PBE0 gives rutile CrO2 [P42/mnm] a site-resolved spin magnetic moment of Cr of 1.80 μB.
B3LYP gives tetragonal Cr5B3 [I4/mcm] a site-resolved spin magnetic moment of Cr of 1.61 μB.
PBE0 gives W5Si3-type Cr5Si3 a site-resolved spin magnetic moment of Cr of 3.20 μB and a site-resolved spin magnetic moment of Si of 0.02 μB.
vdW-DF2 predicts that orthorhombic chromium arsenide has a site-resolved spin magnetic moment of Cr of 2.61 μB and a site-resolved spin magnetic moment of As of 0.00 μB. As measured, it has an ordered moment of 1.7 μB (MnP type, for Cr, double helical order).
r2SCAN gives rhombohedral CrF3 (chromium(III) fluoride) [R-3c] a site-resolved spin magnetic moment of Cr of 2.37 μB. In the lab, it shows an ordered moment of 3 μB (for Cr, 4.2 K).
MS2 predicts that C15 ZrCr2 [Fd-3m] has a site-resolved spin magnetic moment of Cr of 0.00 μB.
HSE06+D3 gives trigonal Cr2N (dichromium nitride) [P-31m] a site-resolved spin magnetic moment of Cr of 2.50 μB.
LDA gives monoclinic CrF2 (chromium(II) fluoride) [P2_1/c] a site-resolved spin magnetic moment of Cr of 2.89 μB. When CrF2 (P21/c) is measured, the ordered moment is 3.96 μB (for Cr, 4.2 K).
OFR2 predicts that orthorhombic heptachromium tricarbide has a site-resolved spin magnetic moment of Cr of 0.00 μB.
r2SCAN+D3 predicts that rhombohedral Ba3Cr2O8 (barium chromate(V)) [R-3m] has a site-resolved spin magnetic moment of Cr of 0.74 μB.
r2SCAN+D3 predicts that B1 chromium nitride has a site-resolved spin magnetic moment of Cr of 2.31 μB. When it is measured, the ordered moment is 2.4 μB (for Cr, in the orthorhombic phase below the Néel point, by neutron diffraction).
PBEsol predicts that rhombohedral Cr2O3 (chromia) [R-3c] has a site-resolved spin magnetic moment of Cr of 2.11 μB. Measurements on Cr2O3 (R-3c) find an ordered moment of 2.8 μB (for Cr, 4.2 K).
BEEF-vdW predicts that MgCr2O4 [Fd-3m] has a site-resolved spin magnetic moment of Cr of 2.42 μB. Experimentally, it has an ordered moment of 2.2 μB (spinel, for Cr).
AM05 gives thiospinel zinc thiochromite a site-resolved spin magnetic moment of Cr of 2.54 μB.
optB86b-vdW predicts that CrB [Cmcm] has a site-resolved spin magnetic moment of Cr of 0.00 μB.
HSE06 predicts that cubic ZnCr2Se4 [Fd-3m] has a site-resolved spin magnetic moment of Cr of 3.00 μB. Experimentally, it has an ordered moment of 3.04 μB (for Cr, at 1.5 K, by neutron diffraction, on a powder).